[DFT (r2SCAN)] AuCu2LaSi [I4mm, #107]: density ρ = 8.86 g/cm^3, E_coh = 4.48 eV/atom, DOS at EF = 0.477 per eV per atom
[DFT-PBE] YNi2 [Fd-3m]: G = 47 GPa, Young's modulus = 125 GPa
[hybrid DFT (HSE06)] MoTlCl4 [C2/m, #12]: max. atomic moment = 2.03 μB, magnetisation μ0M = 0.00 T, energy change from FM to the most stable non-FM ordering = -22 meV per magnetic atom
[DFT (r2SCAN)] 12R-Mn3CeBa4O12: magnetization M = 0.00 μ_B/atom
[hybrid DFT (HSE06)] HfTl2I6 [P2_1/c, #14]: computed direct band gap = 2.86 eV
[hybrid DFT (HSE06)] PbMgCa [Pnma, #62]: computed E_gap = 0.00 eV
[r2SCAN+rVV10] Rb2MgCl4 [I4/mmm]: density ρ = 2.84 g/cm^3, decomposition energy ΔEd (compound minus competing phases) = -3 meV per atom, E_coh = 3.56 eV/atom
[DFT (r2SCAN)] Fe2(OH)3Cl [P-1]: max. atomic moment = 3.44 μB, magnetisation μ0M = 0.00 T, energy change from FM to the most stable non-FM ordering = -9 meV per magnetic atom
[DFT-PBE] zirconium pyroarsenate [R-3, #148]: volume per atom = 18.1 A^3/atom
[HSEsol] Cs3Ag2SnAs3 [P-62m]: computed E_gap = 0.37 eV
[DFT (r2SCAN)] MoBe2ZnN4 [I-4, #82]: ΔHf = -0.69 eV/atom
[DFT (r2SCAN)] gallium vanadate [C2/m, #12]: density ρ = 4.52 g/cm^3, decomposition energy ΔEd (compound minus competing phases) = 24 meV per atom, E_coh = 5.45 eV/atom
[DFT (r2SCAN)] LiBO2 [Cc]: r2SCAN-calculated ε_inf = 2.80
[derived from r2SCAN and from the RPA on formation and cohesion (on PBEsol's orbitals)] rocksalt titanium nitride: formation energy difference (RPA − DFT) = 0.20 eV/atom
[DFT (r2SCAN)] Ir4CeLa [R-3m, #166]: max. atomic moment = 0.71 μB, magnetisation μ0M = 0.07 T, absolute spin polarisation at the Fermi level = 54 %, energy change from FM to the most stable non-FM ordering = 2 meV per magnetic atom
[r2SCAN+rVV10] Tl4CsI5 [Cmcm, #63]: ΔHf = -0.92 eV/atom
[hybrid DFT (HSE06)] yttrium sulfide [Pnma, #62]: volume per atom = 21.4 A^3/atom; vs experimental value: Y2S3 (P21/m): volume = 23.57 Å³/atom (293 K, diffraction)
[DFT-PBEsol] Sc5Sb3 [P6_3/mcm, #193] (remark: the magnetic order is undecided): magnetization M = 0.05 μ_B/atom
[hybrid DFT (HSE06)] rosiaite-type lead metaantimonate: computed E_gap = 3.29 eV; vs experimental value: band gap = 3.54 eV (powder, UV-vis diffuse reflectance)
[DFT-PBE] Zr2Lu2BS3 [P-3m1, #164]: magnetization M = 0.00 μ_B/atom
[DFT-PBE] Pt3Ir3Fe4Mn2 [P4/mmm, #123]: magnetization M = 0.00 μ_B/atom
[DFT (r2SCAN)] Co10YLa [P6/mmm, #191]: volume per atom = 14.3 A^3/atom
[r2SCAN+rVV10] RePO4F [P-1, #2]: transport spin polarization for the optimal current direction = 0.0 %, maximal altermagnetic spin-splitting energy = 0.00 eV, mean altermagnetic band splitting = 0.000 eV, E(lowest non-altermagnetic order) − E(lowest altermagnetic order) = -18.5 meV per magnetic atom
[DFT-PBE] Ir3Os2Ta3Zr2 [Immm, #71]: volume per atom = 17.4 A^3/atom
[r2SCAN+U] NbFe3Li2O8 [Cc, #9]: transport spin polarization for the optimal current direction = 0.0 %, maximal altermagnetic spin-splitting energy = 0.00 eV, mean altermagnetic band splitting = 0.000 eV, E(lowest non-altermagnetic order) − E(lowest altermagnetic order) = -5.1 meV per magnetic atom
[DFT (r2SCAN)] Ni2Sc3Si3 [Cmcm, #63]: volume per atom = 15.6 A^3/atom; vs experimental value: volume = 15.80 Å³/atom (diffraction)
[DD-r2SCANH with spin-orbit coupling] cubic barium fluoride [Fm-3m, #225]: Eg^dir − Eg (DD-r2SCANH) = 0.10 eV
[DFT (r2SCAN)] potassium pyrophosphate [C2, #5]: ΔHf = -2.39 eV/atom; vs experimental value: K4P2O7 (phase not stated): formation enthalpy = -3202 kJ/mol, or -2.553 eV/atom
[r2SCAN+U] MoCsCl4 [Cmcm, #63]: max. atomic moment = 2.12 μB, magnetisation μ0M = 0.00 T, energy change from FM to the most stable non-FM ordering = -40 meV per magnetic atom
[DFT (r2SCAN)] SrCaMn2P4 [Amm2]: density ρ = 3.64 g/cm^3, E_coh = 3.93 eV/atom
[DFT (r2SCAN)] CrSi2P2Cl2 [Cm, #8]: magnetization M = 0.00 μ_B/atom
[DFT-PBE] strontium bromide [P-3m1, #164]: density ρ = 3.16 g/cm^3, decomposition energy ΔEd (compound minus competing phases) = 17 meV per atom, E_coh = 3.59 eV/atom; vs experimental value: SrBr2 (P4/n): cohesive energy = 264.7 kcal/mol; SrBr2 (tetragonal, P4/n): density = 4.216 g/cm³ (298 K)